Calculated properties

* La(CN2)F (Cmcm): r²SCAN volume 13 Å³ per atom
* TlLaF4 (Pnma): HSE06 volume 17 Å³ per atom
* AgRhS2 (P2_1/m): r²SCAN volume 19 Å³ per atom
* TaMn (Pm-3m): r²SCAN volume 14 Å³ per atom
* Ba2PrV3O11 (P2_1/c): r2SCAN+U volume 16 Å³ per atom
* BiCdS2Cl (Pnma): r2SCAN+rVV10 volume 24 Å³ per atom [observed: volume 23.76 Å³/atom (293 K, diffraction)]
* FeCoSn2 (P2/m): PBEsol volume 17 Å³ per atom
* In5P3Te3 (Pc): r²SCAN volume 30 Å³ per atom
* magnesium sulphite (Pnma): r²SCAN volume 11 Å³ per atom
* Sr2InTaO6 (I4/m): HSE06 volume 13 Å³ per atom [observed: volume 13.68 Å³/atom (diffraction)]
* Cs2PtI4 (P4/mmm): r2SCAN+rVV10 volume 49 Å³ per atom
* Mg2InSbN4 (Pmn2_1): r2SCAN+rVV10 volume 14 Å³ per atom
* Sc4S3 (I-43d): r²SCAN volume 17 Å³ per atom
* MoBe3 (R-3m): r²SCAN volume 10 Å³ per atom
* ScCu6Si2 (P-3m1): r²SCAN volume 13 Å³ per atom
* magnesium orthovanadate (Cmce): r2SCAN+U+rVV10 volume 11 Å³ per atom